Q: What does DFT (PBEsol) give for Ti$_{2}$CdC MAX phase?
A: The volume is 14.5 Å³/atom.

Task: estimate the r2SCAN meta-GGA result for FeNiSb$_{4}$ in P2$_{1}$ (no spin).
Answer: volume 20.4 Å³/atom

Q: What does r2SCAN meta-GGA give for BaSrMgWO6 in P4/nmm?
A: The energy of formation is -3.02 eV/atom.

Q: What does r2SCAN meta-GGA give for Mn$_{3}$GaN in Pm$\bar{3}$m?
A: The calculated band gap is 0.00 eV.

Task: estimate the PET-MAD, by classical dynamics result for K$_{2}$CaI$_{4}$ in Pbam (temperature: 800).
Answer: mean linear thermal expansion from 300 K to 800 K in dynamics under a universal potential 48.9 10⁻⁶/K

Q: What does r2SCAN meta-GGA give for Mn$_{2}$Pt$_{5}$Ga in Cmmm?
A: The shear modulus is 80 GPa and the Young's modulus is 212 GPa.

Task: estimate the HSE06 hybrid DFT result for LiYF4 in I41/a.
Answer: calculated least direct gap 10.34 eV
Experiment gives LiYF4 (I41/a) a band gap of 10.3 eV (scheelite, single crystal).

Q: What does r2SCAN meta-GGA give for CuAlSeS in I2$_{1}$2$_{1}$2$_{1}$?
A: The volume is 19.9 Å³/atom.

Task: estimate the derived from diffusion Monte Carlo on cohesion (with LDA's fixed nodes) and from the RPA on formation and cohesion (on r2SCAN's orbitals) result for BaSr4O5 in R-3m.
Answer: shortfall of the RPA's cohesive energy 0.13 eV per atom

Q: What does r2SCAN meta-GGA give for La$_{2}$RhSi$_{3}$ in P6/mmm?
A: The net moment is 0.00 μB/atom.

Task: estimate the r2SCAN meta-GGA result for Li3Mg5GeSb3 in R3m.
Answer: energy of formation -0.60 eV/atom

Q: What does r2SCAN+rVV10 give for CuMnP$_{2}$Se$_{6}$ in C2?
A: The volume is 22.6 Å³/atom.

Q: What does r2SCAN meta-GGA give for NiZnAl$_{4}$ in I4$_{1}$/amd?
A: The bulk modulus is 102 GPa.

Task: estimate the r2SCAN meta-GGA result for the (21$\bar{3}$0) surface plane of wurtzite BN.
Answer: surface energy 2.34 J/m2

Q: What does r2SCAN meta-GGA give for the (001) surface plane of Sr$_{2}$RuNbO$_{6}$ in I4/m (remark: perhaps lowered by a distortion)?
A: The surface energy is 1.35 J/m2.

Q: What does r2SCAN meta-GGA give for Mn2Ga3 in P-3m1?
A: The bulk modulus is 78 GPa.

Task: estimate the diffusion Monte Carlo on cohesion (with LDA's fixed nodes) result for As in I-43m.
Answer: cohesive energy by diffusion Monte Carlo 2.72 eV per atom
Measurements on As (R-3m) find a cohesive energy of 302.5 kJ/mol (atomisation enthalpy).

Q: What does r2SCAN meta-GGA give for CaZnGe in P$\bar{6}$m2?
A: The density is 4.53 g/cm³, the energy above competing phases is 19 meV/atom, the cohesive energy is 3.09 eV/atom and the states at Fermi level is 0.26 per eV per atom.

Task: estimate the r2SCAN+DMFT at 600 K with a fixed double counting, paramagnetic result for MnNi$_{3}$Ge$_{2}$ in P6$_{3}$/mmc.
Answer: paramagnet's gap by DMFT 0.0 eV, largest instantaneous local moment along one axis by DMFT 3.58 μB and lasting local moment by DMFT 3.40 μB

Q: What does r2SCAN+rVV10 give for ordered Mg$_{0.4}$Hg$_{0.2}$Zn$_{0.4}$Se in I$\bar{4}$m2?
A: The shear modulus is 20 GPa and the Young's modulus is 53 GPa.

Task: estimate the r2SCAN+U result for ZnV3O8 in Iba2.
Answer: shear modulus 46 GPa and Young's modulus 122 GPa

Q: What does HSE06 hybrid DFT give for SiSe in Cmc2$_{1}$?
A: The calculated least direct gap is 1.13 eV and the calculated band gap with spin-orbit coupling is 1.01 eV.

Q: What does r2SCAN meta-GGA give for the (010) surface plane of BaSiN$_{2}$ in Cmce?
A: The surface energy is 0.52 J/m2.

Q: What does r2SCAN meta-GGA give for Zr$_{3}$Co$_{8}$Cu in R3m?
A: The shear modulus is 38 GPa and the Young's modulus is 106 GPa.

Q: What does r2SCAN meta-GGA give for Ca$_{2}$Cu$_{2}$Si in Immm?
A: The shear modulus is 34 GPa and the Young's modulus is 85 GPa.

Q: What does r2SCAN meta-GGA give for FeGe$_{2}$ in I4/mcm?
A: The bulk modulus is 117 GPa.

Task: estimate the r2SCAN+rVV10 result for rock-salt SrTe in Fm$\bar{3}$m.
Answer: net moment 0.00 μB/atom

Task: estimate the r2SCAN+U result for Ni$_{2}$ZrO$_{4}$ in Fd$\bar{3}$m.
Answer: energy of formation -2.22 eV/atom

Q: What does r2SCAN meta-GGA give for YCo$_{3}$B$_{2}$ in P6/mmm?
A: The volume is 10.8 Å³/atom.
When it is measured, the volume is 11.18 Å³/atom (diffraction).

Q: What does PBEsol+DMFT at 600 K with no U on the anions give for 4H-SrMnO$_{3}$ (double counting: following, bands: pbesol, kelvin: 600)?
A: The magnetic ions' share of the states at the poorer edge of the gap by DMFT, taken as 0 if there is no gap or a wide band sets it is 52 %.

Q: What does r2SCAN+rVV10 give for zinc-blende InAs in F-43m?
A: The bulk modulus is 60 GPa.
When it is measured, the bulk modulus is 57.9 GPa (zincblende).

Q: What does the RPA on the volume (on r2SCAN's orbitals) give for Mg(BF$_{4}$)F in C2/c?
A: The volume by the RPA is 11.24 Å³ per atom.